According to rev-vdW-DF2, ordered In0.6Ga0.4P0.6As0.4 [No. 44] (+1% biaxial strain parallel to (001)) has a theoretical smallest direct gap of 0.208 eV.
At the SevenNet-l3i5 (machine-learned potential) level, ordered Cd0.5Zn0.5MnTe2 [No. 160] shows a Hill-averaged shear modulus GH of 12.31 GPa, an aggregate Young's modulus Y (VRH) of 33.31 GPa, a C11 of 53.45 GPa, a C12 of 27.91 GPa, a C13 of 27.84 GPa and a C33 of 68.67 GPa.
According to DFT (LDA), λ-manganese dioxide has a maximum site-projected spin moment of 2.708 μ_B. Experimentally, MnO2 (rutile, P42/mnm) has an ordered moment of 2.34 μB (for Mn, neutron scattering).
According to DFT-PBE, ZnIn2Te4 [I-4] (+1.6% biaxial strain in the (001) plane, other dimensions held) has an average nearest-neighbor distance of 2.759 Å, a minimum distance from Te to its nearest neighbors of 2.717 Å and a maximum first-shell Te–neighbour separation r_max of 2.865 Å.
At the DFT-PBE level, Al2AsBi [No. 115] shows a bulk elastic modulus of 47 GPa.
At the r2SCAN+D3(BJ) level, cuprous sulfide [No. 63] shows an average volume per atom of 16 Å^3/atom. Experiment gives Cu2S (P43212) a volume of 15.02 Å³/atom (diffraction).
According to SevenNet-l3i5 (machine-learned potential), copper gallium oxide [No. 156] has an average volume per atom of 12 Å^3/atom. In the lab, CuGaO2 (R-3m) shows a volume of 11.32 Å³/atom (diffraction).
At the PBE+D3(BJ) level, β-rhenium tetrachloride [No. 13] shows a theoretical E_gap of 0.3 eV.
At the CHGNet 0.3.0+D3(BJ) (machine-learned potential) level, Rb4TiPtBr12 [P-3m1] shows an average volume per atom of 31 Å^3/atom.
According to CHGNet 0.3.0 (machine-learned potential), a 2D slab of NbS4W (both in-plane lattice constants changed by +4%) has an E(ε) − E(0) of 31.39 meV atom⁻¹ and an average in-plane stress (tensile positive) of 3.931 N/m.
According to DFT-PBEsol, C7Si6Sn [No. 160] (-2.25% uniaxial deformation along [0001]) has a mean transverse strain ε_trans of 0.280 %.
At the revPBE level, InN4Sc2Y [No. 139] shows a CBM effective mass of 0.33 mₑ.
According to DFT (LDA), rock-salt TiN [Fm-3m] has a near-Fermi-level density of states (DOS, window half-width ≈ 0.2 eV) of 0.390 states/eV per atom and a mean Fermi velocity ⟨vF⟩ of 7.466 10⁵ m/s.
According to rVV10, ordered MoS0.25Se1.75 [No. 6] (uniaxial [100] strain of +2%, laterally clamped) has a CBM effective mass of 0.82 mₑ.
At the LDA+U level, Nb2WTiO8 [Pm] shows a near-Fermi-level density of states (DOS, window half-width ≈ 0.4 eV) of 0.464 states/eV per atom.
At the MACE-MPA-0 (machine-learned potential) level, Na2LaNdO4 [I-4m2] shows a C44 of 45.62 GPa, a Voigt-Reuss-Hill Poisson ratio ν_VRH of 0.292, a longitudinal wave speed cL in a polycrystal of 5.340 km s⁻¹, an aggregate shear-wave velocity VS of 2.894 km s⁻¹ and a Debye temperature from elastic constants of 379.9 K.